Computed values

formula; symmetry; system; method; remark; result; experiment
CaGaH5; P21; -; r2SCAN; -; volume per atom 10.6 Å3/atom; -
Ga4Ge4TeS3; Pm; -; rVV10; -; compression modulus 35 GPa; -
Mg-Rh-Pt-Al compound MgRhPtAl; F-43m; -; PBEsol; -; compression modulus 173 GPa; -
MgCN2; R-3m; -0.5% isotropic strain within the (11-20) plane; HSE06; -; "c-axis length 14.03 Å; mass density 2.470 g/cm^3; mean NN distance 1.462 Å; shortest Mg–X distance (X in the first shell) 2.186 Å; longest Mg bond length in the first coordination shell 2.196 Å; out-of-plane strain normal to (11-20) 0.349 %"; unstrained MgCN2 (R-3m): a = 3.273, c = 14.128 Å (powder X-ray diffraction)
B2PSb; I-42d; -; r2SCAN; -; calculated minimum direct energy gap 1.147 eV; -
Mn-Ga compound MnGa4; Pnnm; -; PBEsol; not the ground state; wavenumber of the lowest-lying optical phonon at the Brillouin zone centre (negative if imaginary) 12.40 cm⁻¹; -
V-Ni-Zn compound VNi2Zn; P4/mmm; -; SCAN; -; "D(E) averaged from about 0.2 eV below to about 0.2 eV above E_F 0.602 states/eV per atom; mean Fermi speed 3.926 10⁵ m/s"; -
Co-Pb compound CoPb2; I4/mcm; constrained to the CoSn2 lattice; PBEsol; -; D(E) averaged from about 0.2 eV below to about 0.2 eV above E_F 0.572 states/eV per atom; -
HfNbTi2N4 (hafnium niobium titanium nitride); I4/mmm; -; N12; -; calculated VBM–CBM gap 0.00 eV; -
PdSiS3; C2/m; -; r2SCAN+rVV10; without LO-TO splitting; highest Γ-point phonon frequency 570 cm⁻¹; -
Ti-Pd-Au compound TiPdAu; I4mm; -; PET-OMAD-S (machine-learned potential); -; volume per atom 15.6 Å3/atom; -
Sr-Mg-Ag-In compound SrMgAg2In2; C2/m; -; PBEsol; -; volume per atom 24.1 Å3/atom; -